First-principles data

silica (space group C2221, No. 20) by BKS (force field) => volume per atom 14.8 A^3/atom; vs measured: volume = 15.08 Å³/atom (diffraction)
WC-type niobium nitride by r²SCAN => volume per atom 11.1 A^3/atom; vs measured: volume = 10.44 Å³/atom (diffraction)
SnGe3Si2N8 (space group Pm) by PET-MAD-S 1.6 (machine-learned potential) => E_form -0.44 eV atom⁻¹
Co2NiCu (space group I4/mmm) by GGA-PBE => Drude ħω_p (c-axis component) 6.068 eV, orientationally averaged ρλ figure of merit 6.630 10⁻¹⁶ Ω m², product of resistivity and electron mean free path in the ab plane 6.463 10⁻¹⁶ Ω m², c-axis resistivity–mean free path product 6.991 10⁻¹⁶ Ω m²
Cd2SnS2Se (space group P3m1, No. 156), keeping the Cd2ZnS2Se lattice by HSE => computed smallest direct gap 1.478 eV
RbMg2AsSe (space group I-4m2, No. 119) by GGA-PBEsol (remark: doubtful) => hole eff. mass (directional harmonic avg.) 0.927 m_e
CdCl2-type magnesium chloride by HSE06@PBE => computed smallest direct gap 6.933 eV; vs measured: band gap = 9.2 eV
Ga5AlAs3Sb3 (space group P3m1) by MACE-MPA-0 (machine-learned potential) => elastic stiffness c44 23.84 GPa, VRH Poisson's ratio 0.283, calculated Vickers hardness (empirical relation) 4.166 GPa, polycrystalline longitudinal sound velocity 4.260 km/s, polycrystalline transverse sound velocity 2.345 km/s, Debye temperature from elastic wave velocities 260.6 K
SnGe (space group F-43m, No. 216) by rSCAN (remark: doubtful: it includes the strain energy of another functional's geometry) => E_form 0.04 eV atom⁻¹
CoPtCu (space group P3m1, No. 156) by PET-OMat-S (machine-learned potential) => minimum optical phonon frequency ω_min at the Γ point (imaginary modes negative) 88.55 1/cm
CaMgSnO4 (space group I4mm, No. 107) by GGA-PBEsol => volume per atom 13.1 A^3/atom
Ba4PdO6 (space group R-3c), +1.6% biaxial strain in the (10-10) plane by r²SCAN (remark: doubtful) => E_strain 3.865 meV atom⁻¹
Sc4InN5 (space group R-3m, No. 166), biaxially strained by -3% in the (0001) plane by GGA-PBE => computed energy gap 0.26 eV
TaVH (space group Cm), +0.5% biaxial strain in the (001) plane by GGA-PBEsol => near-Fermi-level density of states (DOS, window half-width ≈ 0.2 eV) 0.617 states/eV per atom, average vF 4.503 10⁵ m/s, E_strain 0.199 meV atom⁻¹, avg. in-plane stress (+ = tension) 0.866 GPa
TaNbN (space group Cm) by PET-OMAD-S (machine-learned potential) => minimum optical phonon frequency ω_min at the Γ point (imaginary modes negative) 109.2 1/cm
palladium disulfide (space group P63/mmc, No. 194) by GGA-PBE (remark: doubtful: it includes the strain energy of another functional's geometry) => E_form 0.09 eV atom⁻¹; vs measured: PdS2 (Pbca): formation enthalpy = -0.281 eV/atom (298 K)
Ba3RhMn2O9 (space group R3m, No. 160) by rSCAN => maximum site-projected spin moment 2.700 μB
Si2CGe (space group R3m), +0.8% biaxial strain in the (0001) plane by GGA-PBE => volume per atom 15.5 A^3/atom
Cs3BrI2 (space group P4/mmm, No. 123), biaxially strained by +1.5% in the (001) plane by LDA => volume per atom 41.7 A^3/atom
BiRuO3 (space group P4mm, No. 99) by LAK => near-Fermi-level density of states (DOS, window half-width ≈ 0.2 eV) 0.443 states/eV per atom
PdTiMoSe6, nanosheet, strained -1.2% along both in-plane axes by vdW-DF-cx (remark: doubtful) => WF 5.26 eV
In2AlP2As (space group P3m1) by GGA-PBEsol => Voigt–Reuss–Hill shear modulus 33.78 GPa, Young's modulus (Voigt–Reuss–Hill average) 86.96 GPa, elastic stiffness c11 118.9 GPa, elastic stiffness c12 44.95 GPa, elastic stiffness c13 38.56 GPa
rorisite (CaFCl) (space group P4/nmm), at 10 GPa by GGA-PBEsol => computed smallest direct gap 5.265 eV
θ-dinickel silicide (space group P63/mmc, No. 194), at 15 GPa by GGA-PBEsol => volume per atom 10.0 A^3/atom; vs measured: Ni2Si (P63/mmc) at ambient pressure: volume = 10.51 Å³/atom (diffraction)
Sn3S4Se2, sheet, +0.75% uniaxial strain in its plane, at right angles to a shortest lattice vector by PBE+D3 => conduction band minimum below the vacuum level 5.18 eV
Ge2ZrTiO8 (space group P2, No. 3), biaxially strained by +0.75% in the (001) plane by GGA-PBE => electron effective mass 1.79 m_e
Y2Sc3N5 (space group C2/m, No. 12) by GGA-PBE => minimum distance from Y to its nearest neighbors 2.346 angstrom, maximum first-shell bond length around yttrium 2.452 angstrom
InGaN2 (space group P-4m2, No. 115), under uniaxial strain of +4.5% in the [001] direction by r²SCAN => computed smallest direct gap 0.489 eV; vs measured: In0.5Ga0.5N (alloy, wurtzite, P63mc): band gap = 1.75 eV (film, 295 K, optical absorption)
CeRhZn2In3 (space group P-4m2) by GGA-PBEsol => near-Fermi-level density of states (DOS, window half-width ≈ 0.2 eV) 1.112 states/eV per atom, spin polarization ratio near the Fermi energy 48.81 %, maximum site-projected spin moment 0.502 μB
Cd5S4Te (space group R3m, No. 160) by SevenNet-0 (machine-learned potential) => volume per atom 28.0 A^3/atom
magnesium tin nitride (space group P3m1, No. 156), keeping the MgGeN2 lattice by MACE-MPA-0 (machine-learned potential) => Voigt–Reuss–Hill shear modulus 44.78 GPa, Young's modulus (Voigt–Reuss–Hill average) 126.6 GPa, elastic stiffness c11 333.8 GPa, elastic stiffness c12 239.7 GPa, elastic stiffness c13 192.6 GPa, elastic stiffness c33 308.6 GPa
Pb2SSe (space group R-3m, No. 166) by HSE06@PBE => computed energy gap 0.81 eV; vs measured: PbS0.5Se0.5 (alloy, Fm-3m): band gap = 0.33 eV (300 K)